* chalcopyrite AgGaS2 in I-42d, temperature: 300: hybrid DFT (HSE06) HSE06 lattice thermal conductivity κ_lat in the c direction at 300 K from the phonon Boltzmann equation 1.41 W/(m·K); vs lab value: thermal conductivity 1.4 W/(m K) (along c, 293 K)
* GaMg₂AgS₄ in No. 121, temperature: 300: hybrid DFT (HSE06) HSE06 lattice thermal conductivity κ_lat in the c direction at 300 K from the phonon Boltzmann equation 3.39 W/(m·K)
* Sc₂Si₂O₇ in No. 14, temperature: 300: hybrid DFT (HSE06) HSE06 lattice thermal conductivity κ_lat in the c direction at 300 K from the phonon Boltzmann equation 8.04 W/(m·K); vs lab value: Sc2Si2O7 (C2/m): thermal conductivity 9.3 W/(m K) (polycrystal, 295 K, steady-state thermoreflectance)
* SnBeAsP in No. 9, temperature: 300: hybrid DFT (HSE06) HSE06 lattice thermal conductivity κ_lat in the c direction at 300 K from the phonon Boltzmann equation 32.10 W/(m·K)
* TaTiCaNaO₆ in No. 4, temperature: 300: hybrid DFT (HSE06) HSE06 lattice thermal conductivity κ_lat in the c direction at 300 K from the phonon Boltzmann equation 3.26 W/(m·K)
* chalcopyrite MgSiAs₂, temperature: 300: hybrid DFT (HSE06) HSE06 lattice thermal conductivity κ_lat in the c direction at 300 K from the phonon Boltzmann equation 19.89 W/(m·K)
* rocksalt SrO, temperature: 300: hybrid DFT (HSE06) HSE06 lattice thermal conductivity κ_lat in the c direction at 300 K from the phonon Boltzmann equation 11.64 W/(m·K); vs lab value: thermal conductivity 5 W/(m K) (cubic, 293 K)
* In₂SbAs in No. 122, temperature: 300: hybrid DFT (HSE06) HSE06 lattice thermal conductivity κ_lat in the c direction at 300 K from the phonon Boltzmann equation 13.32 W/(m·K)
* Ga₄GeSb₂Te in No. 82, temperature: 300, grain: 20: hybrid DFT (HSE06) HSE06 lattice thermal conductivity κ_lat in the c direction at 300 K from the phonon Boltzmann equation 11.84 W/(m·K)
* ReLa₂O₅ in No. 87, temperature: 300: hybrid DFT (HSE06) HSE06 lattice thermal conductivity κ_lat in the c direction at 300 K from the phonon Boltzmann equation 5.48 W/(m·K)
* YLi₅S₄ in No. 71, temperature: 300: hybrid DFT (HSE06) HSE06 lattice thermal conductivity κ_lat in the c direction at 300 K from the phonon Boltzmann equation 3.28 W/(m·K)
* Al4Sb3As in I-42m, temperature: 300: hybrid DFT (HSE06) HSE06 lattice thermal conductivity κ_lat in the c direction at 300 K from the phonon Boltzmann equation 37.64 W/(m·K)
* Ga₄CdAs₄S in No. 160, temperature: 300: hybrid DFT (HSE06) HSE06 lattice thermal conductivity κ_lat in the c direction at 300 K from the phonon Boltzmann equation 10.24 W/(m·K)
* chalcopyrite CuGaTe2 in I-42d, temperature: 300: hybrid DFT (HSE06) HSE06 lattice thermal conductivity κ_lat in the c direction at 300 K from the phonon Boltzmann equation 10.27 W/(m·K); vs lab value: thermal conductivity 8 W/(m K) (polycrystal, 295 K, laser flash with Dulong-Petit heat capacity)
* Au₂GeO₃ in No. 36, temperature: 300: hybrid DFT (HSE06) HSE06 lattice thermal conductivity κ_lat in the c direction at 300 K from the phonon Boltzmann equation 4.52 W/(m·K)
* orthorhombic ScLaO₃ in No. 62, temperature: 300: hybrid DFT (HSE06) HSE06 lattice thermal conductivity κ_lat in the c direction at 300 K from the phonon Boltzmann equation 5.55 W/(m·K)
* Ag₂O₃ in No. 43, temperature: 300: hybrid DFT (HSE06) HSE06 lattice thermal conductivity κ_lat in the c direction at 300 K from the phonon Boltzmann equation 16.53 W/(m·K)
* AgIn2AsTe2 in I-4m2, temperature: 300: hybrid DFT (HSE06) HSE06 lattice thermal conductivity κ_lat in the c direction at 300 K from the phonon Boltzmann equation 1.72 W/(m·K)
* CdO in Fm-3m, temperature: 300: hybrid DFT (HSE06) HSE06 lattice thermal conductivity κ_lat in the c direction at 300 K from the phonon Boltzmann equation 9.77 W/(m·K)
* NbI₂Cl₂ in No. 71, temperature: 300: HSE06+D3 HSE06 lattice thermal conductivity κ_lat in the c direction at 300 K from the phonon Boltzmann equation 1.00 W/(m·K)
* CaB₄O₇ in No. 31, temperature: 300: hybrid DFT (HSE06) HSE06 lattice thermal conductivity κ_lat in the c direction at 300 K from the phonon Boltzmann equation 10.23 W/(m·K)
* ZnMg₂O₃ in No. 164, temperature: 300: hybrid DFT (HSE06) HSE06 lattice thermal conductivity κ_lat in the c direction at 300 K from the phonon Boltzmann equation 8.75 W/(m·K)
* ZnCa₂Te₂S in No. 36, temperature: 300: hybrid DFT (HSE06) HSE06 lattice thermal conductivity κ_lat in the c direction at 300 K from the phonon Boltzmann equation 3.37 W/(m·K)
* ZnCd₂Te₂Se in No. 8, temperature: 300: hybrid DFT (HSE06) HSE06 lattice thermal conductivity κ_lat in the c direction at 300 K from the phonon Boltzmann equation 5.17 W/(m·K)
* OsLi₄H₆ in No. 167, temperature: 300: hybrid DFT (HSE06) HSE06 lattice thermal conductivity κ_lat in the c direction at 300 K from the phonon Boltzmann equation 5.34 W/(m·K)
* ZrY₂O₅ in No. 62, temperature: 300: hybrid DFT (HSE06) HSE06 lattice thermal conductivity κ_lat in the c direction at 300 K from the phonon Boltzmann equation 1.76 W/(m·K)
* Hf₂Zn₃O₇ in No. 36, temperature: 300: hybrid DFT (HSE06) HSE06 lattice thermal conductivity κ_lat in the c direction at 300 K from the phonon Boltzmann equation 3.36 W/(m·K)
* TiAlLiO₄ in No. 95, temperature: 300: hybrid DFT (HSE06) HSE06 lattice thermal conductivity κ_lat in the c direction at 300 K from the phonon Boltzmann equation 7.00 W/(m·K)
* CeCdV2O8 in I-4m2, temperature: 300: hybrid DFT (HSE06) HSE06 lattice thermal conductivity κ_lat in the c direction at 300 K from the phonon Boltzmann equation 3.00 W/(m·K)
* AgAlTe2 in I-42d, temperature: 300: hybrid DFT (HSE06) HSE06 lattice thermal conductivity κ_lat in the c direction at 300 K from the phonon Boltzmann equation 1.89 W/(m·K)
* Au2SnF8 in P-1, temperature: 300: HSE06+D3 HSE06 lattice thermal conductivity κ_lat in the c direction at 300 K from the phonon Boltzmann equation 1.40 W/(m·K)
* BiRhTe in P213, temperature: 300: hybrid DFT (HSE06) HSE06 lattice thermal conductivity κ_lat in the c direction at 300 K from the phonon Boltzmann equation 11.74 W/(m·K)